Computed values

At the LAK level, Ba3ThSe7 (space group Imm2) shows a lattice parameter a of 5.928 Å, a b-axis lattice constant of 12.738 Å and a lattice constant c of 9.737 Å. According to r2SCANh, KInS2 (space group C2/c) has a lattice parameter a of 11.062 Å, a b-axis lattice constant of 11.060 Å, a lattice constant c of 15.067 Å and an angle between the a and c axes of 100.94 deg. According to PBE0, hexagonal lanthanum bromide has a lattice parameter a of 8.070 Å and a lattice constant c of 4.501 Å. When it is measured, a = 7.965, c = 4.512 Å. At the HSE06+D3 level, SrHI3O9 (space group P21/c) shows a lattice parameter a of 7.000 Å, a b-axis lattice constant of 15.816 Å, a lattice constant c of 7.294 Å and an angle between the a and c axes of 93.51 deg. At the AM05 level, Rh2VSn (space group I4/mmm) shows a lattice parameter a of 4.008 Å and a lattice constant c of 7.334 Å. In the lab, it shows a = 4.062, c = 7.291 Å (diffraction). At the B3LYP level, TeCl4 (tellurium tetrachloride) (space group C2/c) (remark: it relaxed far from the starting structure) shows a lattice parameter a of 25.745 Å, a b-axis lattice constant of 15.360 Å, a lattice constant c of 23.532 Å and an angle between the a and c axes of 117.19 deg. According to hybrid DFT (HSE06), pyrite-type PtSb2 (space group Pa-3) has a lattice parameter a of 6.464 Å. Experimentally, PtSb2 (Pa-3) has a = 6.44 Å. At the B3LYP level, pyrite-type zinc disulfide shows a lattice parameter a of 6.078 Å. As measured, it has a = 5.954 Å. According to rVV10, stannite Cu2CdSnSe4 (space group I-42m) has a lattice parameter a of 5.951 Å and a lattice constant c of 11.676 Å. Experimentally, it has a = 5.834 Å (tetragonal). At the revPBE level, cubic titanium tetrabromide (remark: it relaxed far from the starting structure) shows a lattice parameter a of 14.591 Å. Experiment gives it a = 11.27 Å (D1_1 (SnI4 type), diffraction). At the revPBE level, B2 ErAu shows a lattice parameter a of 3.594 Å. In experiments on it, a = 3.535 Å (diffraction). At the BLYP level, demicheleite-(Cl) (BiSCl) (space group Pnma) (remark: it relaxed far from the starting structure) shows a lattice parameter a of 8.066 Å, a b-axis lattice constant of 4.114 Å and a lattice constant c of 13.281 Å. Experimentally, it has a = 7.7, b = 4, c = 9.87 Å (diffraction, on the paper's own axes). At the SCAN level, ZrSeS (space group P3m1) shows a lattice parameter a of 3.746 Å and a lattice constant c of 6.176 Å. At the PBE+D3 level, B4C (boron carbide) (space group Cm) shows a lattice parameter a of 8.720 Å, a b-axis lattice constant of 5.572 Å, a lattice constant c of 5.022 Å and an angle between the a and c axes of 118.74 deg. According to DFT (r2SCAN), Ga4SnS7 (space group Pc) has a lattice parameter a of 7.310 Å, a b-axis lattice constant of 6.420 Å, a lattice constant c of 12.515 Å and an angle between the a and c axes of 106.36 deg. When Ga4SnS7 (Pc) is measured, a = 7.269, b = 6.361, c = 12.408 Å (293 K, X-ray diffraction, on the paper's own axes). According to optB88-vdW, Ag2Nb(S2)(P2S6) (space group Pnma) has a lattice parameter a of 12.236 Å, a b-axis lattice constant of 26.851 Å and a lattice constant c of 6.815 Å. In the lab, it shows a = 12.219, b = 26.372, c = 6.752 Å (diffraction, on the paper's own axes). According to hybrid DFT (HSE06), Li(H2SeO3)(HSeO3) (space group Pc) has a lattice parameter a of 5.482 Å, a b-axis lattice constant of 8.433 Å, a lattice constant c of 7.106 Å and an angle between the a and c axes of 123.05 deg. At the LAK level, AlB2-type thorium disilicide shows a lattice parameter a of 4.111 Å and a lattice constant c of 4.236 Å. Experimentally, it has a = 3.985, c = 4.22 Å (diffraction). At the optB88-vdW level, rock salt hafnium carbide (space group Fm-3m) shows a lattice parameter a of 4.650 Å. In the lab, it shows a = 4.636 Å (X-ray diffraction). According to DFT (PBEsol), BaHgSe2 (space group Pmc21) has a lattice parameter a of 4.361 Å, a b-axis lattice constant of 14.741 Å and a lattice constant c of 7.536 Å. Experiment gives it a = 4.358, b = 14.881, c = 7.59 Å (153 K, diffraction, on the paper's own axes). At the rVV10 level, Rb(H2SeO3)(HSeO3) (space group P212121) shows a lattice parameter a of 5.926 Å, a b-axis lattice constant of 6.246 Å and a lattice constant c of 17.797 Å. Experiment gives Rb(H2SeO3)(HSeO3) (P212121) a = 5.899, b = 6.243, c = 17.909 Å (diffraction, on the paper's own axes). At the revPBE+D3 level, PbFe12O19 (lead hexaferrite) (space group P63/mmc) (remark: D3 may have made this false) shows a lattice parameter a of 5.870 Å and a lattice constant c of 23.126 Å. In the lab, it shows a = 5.88, c = 23.02 Å (β, hexagonal). At the DFT (PBE) level, YAlO3 (yttrium orthoaluminate) (space group Pnma) shows a lattice parameter a of 5.385 Å, a b-axis lattice constant of 7.440 Å and a lattice constant c of 5.213 Å. In experiments on it, a = 5.329, b = 7.37, c = 5.178 Å (single crystal, single-crystal X-ray diffraction, on the paper's own axes). According to revPBE+D3, YCd4O(BO3)3 (space group Cm) has a lattice parameter a of 7.971 Å, a b-axis lattice constant of 15.837 Å, a lattice constant c of 3.501 Å and an angle between the a and c axes of 99.86 deg.